PET-OMAD-S (machine-learned potential) gives InGaAl2O6 (R3) (+1% [0001] uniaxial strain) an average volume per atom of 9.9 A^3/atom.

In the lab, Ta3S2 (Aem2) shows a volume of 18.05 Å³/atom (diffraction). GGA-PBE predicts that Ta<sub>3</sub>S<sub>2</sub> (No. 39) has an average volume per atom of 18.5 A^3/atom.